Calculations on tetragonal Cu1 Nd2 S4 [I4/mmm, tetragonal] with r2SCAN yield a largest spin moment on one atom of 2.749 μB.
Calculations on CsGaOSe [Pmm2] (at 4 GPa) with PBEsol yield a longest distance from O to its first shell of neighbours of 1.922 Å and a change in volume of -8.124 %.
With PBEsol, we obtain for orthorhombic AlGaInN$_{3}$ [Cmc2$_{1}$] a mean electron mass of 0.17 m_e.
With PBEsol, we obtain for trigonal C$_{5}$Si [P-3m1] an elastic constant C13 of 89.65 GPa, an elastic constant C33 of 884.8 GPa, an elastic constant C44 of 267.3 GPa, a Poisson's ratio (Hill average) of 0.143, a Vickers hardness (empirical estimate) of 45.12 GPa and a longitudinal speed of sound in a polycrystal of 14.54 km/s.
Calculations on perovskite NiKF$_{3}$ with PBE yield a largest spin moment on one atom of 1.562 μB. Experiment gives it an ordered moment of 2.2 μB (perovskite, for Ni).
Calculations on tetragonal Y$_{2}$O$_{3}$ [P-4m2] with PBEsol yield a bulk modulus of 117 GPa. Experiment gives Y2O3 (C-type cubic bixbyite, Ia-3) a bulk modulus of 147 GPa (powder, high-pressure XRD).
With PBE, we obtain for monoclinic Au$_{6}$KRbS$_{4}$ [Cm] (ε_[001] = -2.25%, uniaxial) a mean electron mass of 0.37 m_e.
With PBEsol, we obtain for monoclinic Ni$_{2}$Pd$_{2}$GeSi$_{3}$ [Pm] a density of states within about 0.2 eV of the Fermi level of 0.299 states/eV per atom.
Calculations on monoclinic TiSi$_{2}$O$_{6}$ [C2] (+1% (100) biaxial strain) with PBEsol (remark: without LO-TO splitting) yield a top optical phonon of 1102 cm-1.
Calculations on trigonal Hg$_{2}$SSe [P3m1] (-1% (0001) biaxial strain) with r²SCANh (remark: doubtful: the k-mesh, or the interpolation on it, may be too coarse) yield a theoretical band gap of 0.25 eV.
Calculations on TlSbO3 [R-3] with MS2 yield a theoretical band gap of 1.18 eV.
Calculations on orthorhombic Au$_{2}$ClI [Amm2] with PBE+D3(BJ) yield a shear modulus (Hill average) of 8.81 GPa, a Young's modulus (Hill average) of 23.58 GPa, a Poisson's ratio (Hill average) of 0.338, a longitudinal speed of sound in a polycrystal of 2.040 km/s, a transverse speed of sound in a polycrystal of 1.010 km/s and an elastic Debye temperature of 112.9 K.